monoclinic NiCuAl2 [P2/m, No. 10], +0.5% biaxial strain in the (001) plane by DFT-PBEsol → D(E) averaged from about 0.2 eV below to about 0.2 eV above EF 0.363 states/eV per atom, mean Fermi speed 6.701 10⁵ m/s, E(ε) − E(0) 0.573 meV atom⁻¹, mean in-plane normal stress in the tension-positive convention 1.466 GPa
WRuIrCo [Pmmm], +0.75% uniaxial strain along [100] by optB88-vdW → lowest zone-center optical phonon frequency (negative if imaginary) 85.03 cm-1
orthorhombic Sn2GeSiO8 [Cmm2, No. 35], -1.2% biaxial strain in the (010) plane by DFT-PBEsol → directionally averaged hole effective mass (harmonic mean) 1.470 mₑ, E(ε) − E(0) 6.009 meV atom⁻¹, mean in-plane normal stress in the tension-positive convention -7.483 GPa
orthorhombic TiRuNi2Si8 [Cmmm, No. 65] by PET-OMat-S (machine-learned potential) → cell volume per atom 14.5 Å3/atom
Ta3VO10 [Pm], -1.5% biaxial strain in the (100) plane by DFT-PBEsol → E(ε) − E(0) 8.147 meV atom⁻¹, mean in-plane normal stress in the tension-positive convention -6.501 GPa
body-centered cubic Au by DFT-r2SCAN → D(E) averaged from about 0.2 eV below to about 0.2 eV above EF 0.273 states/eV per atom, mean Fermi speed 14.65 10⁵ m/s
orthorhombic Ba2YInSe5 [Cmc21, No. 36], +3% biaxial strain in the (001) plane by PBE0@PBE → computed band gap Eg 2.49 eV [observed: unstrained Ba2YInSe5 (Cmc21): band gap 2.31 eV (powder, diffuse reflectance)]
cubic TlAlO2 [Fd-3m, No. 227] by DFT-PBE → crystallographic density Dx 6.597 g/cm^3, average distance from each atom to its closest neighbor 2.153 Å, lattice parameter a 8.094 Å, mean bond length between the Tl site and its 20 nearest neighbours 3.415 Å
AuGaSSe, sheet by PBE+D4 (remark: doubtful) → vacuum work function 5.42 eV
Li2MgZrO4 [I-4m2], +0.8% uniaxial strain along [001] by PET-MAD-S 1.6 (machine-learned potential) (remark: without LO-TO splitting) → highest phonon wavenumber at q = 0 (without LO–TO splitting) 541 cm-1
cubic Sr2CoWS6 [Fm-3m, No. 225], at 2 GPa by rVV10 (remark: doubtful) → D(E) averaged from about 0.2 eV below to about 0.2 eV above EF 0.365 states/eV per atom, spin polarization around the Fermi energy 16.39 %
WRh [P4/mmm] by RPBE → Debye temperature ΘD from the average sound velocity 413.7 K
Ga3NAs2 [I-4m2] by PET-OMat-S (machine-learned potential) → bulk modulus K 78 GPa
hexagonal SnMoS4 [P-6m2, No. 187], +2% biaxial strain in the (0001) plane, other dimensions held by DFT (LDA) → lowest zone-center optical phonon frequency (negative if imaginary) -45.87 cm-1
monoclinic GeVN2F2 [Pm, No. 6] by DFT-PBEsol → mean bond length between the Ge site and its 6 nearest neighbours 2.109 Å
rhombohedral CaAg4Cd2Sn [R-3m, No. 166] by DFT-PBE → D(E) averaged from about 0.2 eV below to about 0.2 eV above EF 0.371 states/eV per atom
trigonal CdMgSSe [P3m1, No. 156] by PET-OMat-S (machine-learned potential) → ΔHf -0.98 eV per atom
monoclinic MnNiV2O7 [C2, No. 5] by SevenNet-l3i5 (machine-learned potential) (remark: not the ground state) → bulk modulus K 107 GPa
Hf2PtNiGe2 [P-4m2] by DFT-r2SCAN → computed band gap Eg 0.35 eV
magnesiochromite (MgCr2O4), -1.6% uniaxial strain along [111] by DFT-PBEsol (remark: not the ground state) → electron effective mass m* 0.99 mₑ
trigonal BaMg2Bi2 [P-3m1, No. 164] by PET-OMAD-S+D3(BJ) (machine-learned potential) → lowest zone-center optical phonon frequency (negative if imaginary) 54.97 cm-1
trigonal AlInN2 [P3m1, No. 156] by DFT-PBE → computed Eg^dir 0.890 eV [observed: Al0.5In0.5N (alloy, wurtzite, P63mc): optical gap 2.56 eV (film, sputtered on sapphire, degenerate n-type 10^20-10^21 cm-3, Burstein-Moss shifted)]
rhombohedral Ti2CN [R-3m, No. 166], +3% biaxial strain in the (0001) plane by GFN1-xTB (tight binding) → E(ε) − E(0) 23.50 meV atom⁻¹, mean in-plane normal stress in the tension-positive convention 12.14 GPa
orthorhombic Ti2SiGe [Pmmm, No. 47] by DFT-r2SCAN (remark: doubtful) → density of states at the Fermi energy 0.496 states/eV per atom
orthorhombic Ti3VSi2Ge2 [Pmmm, No. 47] by DFT-r2SCAN → lattice parameter a 3.579 Å, cell parameter along the b axis 4.435 Å, c 7.463 Å, crystallographic density Dx 5.550 g/cm^3, average distance from each atom to its closest neighbor 2.574 Å, shortest V–neighbor distance in the first coordination shell 2.551 Å
orthorhombic ZrTiSi2 [Pmmm, No. 47] by DFT-PBEsol → ΔHf -0.60 eV per atom
rhombohedral Ge9Si5 [R3m, No. 160], -1.6% biaxial strain in the (0001) plane by Tersoff (force field) → cell volume per atom 21.1 Å3/atom
tetragonal Mn2AuIn [P4/mmm, No. 123] by DFT-PBE → D(E) averaged from about 0.4 eV below to about 0.4 eV above EF 0.551 states/eV per atom, highest spin magnetic moment among all atomic sites 3.535 Bohr magnetons
trigonal Ta2SSe3 [P3m1, No. 156] by vdW-DF-C09 (remark: doubtful: it includes the strain energy of another functional's geometry) → ΔHf -0.94 eV per atom
tetragonal IrPtCoAl3 [P4mm, No. 99], +1.6% uniaxial strain along [100] by DFT-r2SCAN → D(E) averaged from about 0.2 eV below to about 0.2 eV above EF 0.386 states/eV per atom
WCl6 [Im-3m] by DFT-HSE06 → computed Eg^dir 2.770 eV
orthorhombic AlGaPAs [I212121, No. 24] by PBE0@PBE → computed band gap Eg 2.51 eV